First-principles data

AlLuTe3 (No. 12) by HSE06+D3 → calculated band gap 1.4 eV
Ca4Bi2O (I4/mmm) by hybrid DFT (HSE06) → calculated band gap 1.4 eV
LaAcCoAlO6 (F-43m) by DFT (r2SCAN) → calculated band gap 1.6 eV
copper(I) iodide (CuI) (No. 164) by DD-r²SCANH with spin-orbit coupling → calculated band gap 3.2 eV [measured: CuI (F-43m): band gap = 2.95 eV]